Simulation summary

compound & space group & case & observed & theory & remark & result \\
\hline
Cs8In2O7 & P21/c & - & - & r²SCAN, harmonic & - & lowest optical phonon frequency ω_opt(Γ) in r2SCAN (< 0 if imaginary) 19 cm^-1; max. phonon frequency at q = 0 (r2SCAN, without NAC) 582 cm^-1; r2SCAN frequency of the softest cell-doubling mode (imaginary shown as negative) 11 cm^-1; max. imag. phonon freq. (r2SCAN, listed as negative, 0 if none) 0 cm^-1; maximum phonon wavenumber at the r2SCAN level 583 cm^-1; average phonon frequency ⟨ω⟩ calculated with r2SCAN 165 cm^-1 \\
TlBi2O6 & P42/mnm & (110) surface & - & the study of adsorption in HSE06+D4 (starting from r²SCAN's structures) & - & H adsorption energy (HSE06+D4) -2.51 eV \\
C49 HfSi2 & Cmcm & (131) facet & HfSi2 (Cmcm): work function 4.51 eV (298 K) & r2SCAN & - & E_vac − EF 4.4 eV \\
Ga2Cs2Sb2O7 & P-3m1 & - & - & r2SCAN & - & theoretical density 4.72 g cm⁻³; signed distance to the hull of all other phases (positive above) -35 meV atom⁻¹; atomisation energy per atom 4.28 eV/atom \\
Sc3CdN & Pm-3m & - & - & r2SCAN & - & theoretical density 4.91 g cm⁻³; signed distance to the hull of all other phases (positive above) -99 meV atom⁻¹; atomisation energy per atom 4.71 eV/atom; DOS at the Fermi level 0.16 per eV per atom \\
Ta16SnNi7O48 & P-1 & - & - & r²SCAN+U & the magnetic order is undecided & magnetic moment 0.0 μB/atom \\
Mg2Rh & I4/mmm & - & - & r²SCAN+rVV10 & - & theoretical density 5.02 g cm⁻³; signed distance to the hull of all other phases (positive above) -28 meV atom⁻¹; atomisation energy per atom 3.55 eV/atom; DOS at the Fermi level 0.30 per eV per atom \\
Pb2Sc4C & I4/mmm & - & - & r2SCAN & - & computed electronic band gap 0.0 eV \\
SnZnAg2Se2S2 & P1 & - & - & r²SCAN+rVV10 & - & theoretical density 5.34 g cm⁻³; signed distance to the hull of all other phases (positive above) 23 meV atom⁻¹; atomisation energy per atom 3.31 eV/atom \\
α-GeTe & R3m & - & GeTe (Fm-3m): volume 26.81 Å³/atom (diffraction) & r²SCAN+rVV10 & - & cell volume per atom 27 Å3/atom \\
BaLa2MgO5 & Immm & - & - & HSE06 & - & computed min. direct gap 4.27 eV \\
NbNiLiO4 & P4322 & neutral O vacancy (V_O), at the O-rich extreme & - & r²SCAN+U & - & E_form 5.5 eV \\
MnNi4Zn3 & P4/mmm & (112) surface, slab: large & - & r2SCAN & - & meta-GGA (r2SCAN) adsorption energy for *H -0.83 eV; ΔE_ads(CO) at the r²SCAN level -1.859 eV; atomic hydrogen adsorption energy minus CO adsorption energy from the r²SCAN meta-GGA 1.03 eV \\
rhombohedral CuLaO3 & - & - & - & r2SCAN & - & highest magnetic moment on any atom 0.71 μ_B; magnetisation μ0M 0.00 T; energy change from FM to the most stable non-FM ordering -90 meV per magnetic atom \\
ScBiO4 & P2/c & - & - & DD-r²SCANH with spin-orbit coupling & - & computed electronic band gap 3.1 eV \\
Nb4FeCu8Y3Sr8O32 & Imm2 & - & - & r²SCAN+U & - & formation energy -2.6 eV/atom \\